DFT results

| crystal | symmetry | case | functional | computed smallest direct gap [eV] | measured |
|---|---|---|---|---|---|
| tetragonal AlAsO<sub>4</sub> | I-4 | on the lattice of AlPO4 | GW (G0W0 from PBE) | 7.372 | - |
| triclinic ordered Zr<sub>0.5</sub>Hf<sub>0.25</sub>Ti<sub>0.25</sub>O<sub>2</sub> | P1 | - | GW (G0W0 from PBEsol) | 4.779 | - |
| orthorhombic KScTi<sub>2</sub>O<sub>6</sub> (potassium scandium titanium oxide) | Pmm2 | - | r2SCAN | 3.583 | - |
| tetragonal ZnPbO<sub>2</sub> (zinc lead oxide) | P4mm | at 3 GPa | PBE0@PBE | 3.434 | - |
| orthorhombic ordered GaP<sub>0.25</sub>As<sub>0.75</sub> | Amm2 | +3% biaxial strain in the (001) plane, other dimensions held | PBEsol | 0.168 | GaP0.25As0.75 (alloy, F-43m): band gap 1.72 eV (film, photoluminescence) |
| orthorhombic Ge<sub>2</sub>NBr | Pmn2<sub>1</sub> | - | HSE06@PBE | 1.533 | - |
| rhombohedral BaTiO<sub>3</sub> | R3m | +1.5% biaxial strain in the (0001) plane | GLLB-SC | 4.728 | unstrained BaTiO3 (tetragonal, P4mm): smallest direct gap 3.13 eV (single crystal, 298 K, from k^2 extrapolation, optical absorption edge) |
| orthorhombic CuBiSeCl<sub>2</sub> | Cmcm | on the lattice of CuBiSCl2 | HSE06 | 1.920 | unstrained CuBiSeCl2 (Pnma): band gap 1.33 eV (powder, 300 K, diffuse reflectance) |